crystal, space group, system, functional, remark, result, expt.
La5Si4, P6/mmm, compare: mixture, PBEsol, -, V_PBEsol 25.79 A^3/atom; E_f (PBEsol) -0.704 eV per atom; highest PBEsol on-site magnetic moment 0.00 Bohr magnetons, La5Si4 (P41212): volume = 27.78 Å³/atom (diffraction)
Lu14Si14O47, Cm, compare: mixture, PBEsol, -, V_PBEsol 12.71 A^3/atom; E_f (PBEsol) -3.205 eV per atom, -
LaCs3F6, Ia-3, compare: mixture, PBEsol, -, V_PBEsol 26.76 A^3/atom; E_f (PBEsol) -3.264 eV per atom, -
Ba9Ge3N10, P63/m, compare: mixture, PBEsol, -, V_PBEsol 21.08 A^3/atom; E_f (PBEsol) -0.590 eV per atom, -
AlNiAgBr6, R3, compare: mixture, PBEsol, -, V_PBEsol 26.10 A^3/atom; E_f (PBEsol) -0.661 eV per atom; highest PBEsol on-site magnetic moment 1.36 Bohr magnetons, -
ScLuO2, R-3m, compare: mixture, PBEsol, -, V_PBEsol 15.58 A^3/atom; E_f (PBEsol) -2.963 eV per atom, -
NiAs-type barium oxide, P63/mmc, compare: structure, PBEsol, -, V_PBEsol 19.87 A^3/atom; E_f (PBEsol) -2.594 eV per atom, BaO (Fm-3m): formation enthalpy = -558.2 kJ/mol (298 K)
WMg3O6, R-3, compare: mixture, PBEsol, -, V_PBEsol 10.91 A^3/atom; E_f (PBEsol) -2.574 eV per atom, -
Zr2TlS4, P21/m, compare: mixture, PBEsol, -, V_PBEsol 24.64 A^3/atom; E_f (PBEsol) -1.412 eV per atom, -
Tb2Br3 (terbium sesquibromide), C2/m, compare: elements, PBEsol, 4f levels left out, V_PBEsol 29.26 A^3/atom; E_f (PBEsol) -1.536 eV per atom, -
WMn3N4, Pmn21, compare: mixture, PBEsol, -, V_PBEsol 9.90 A^3/atom; E_f (PBEsol) -0.327 eV per atom; highest PBEsol on-site magnetic moment 1.48 Bohr magnetons, -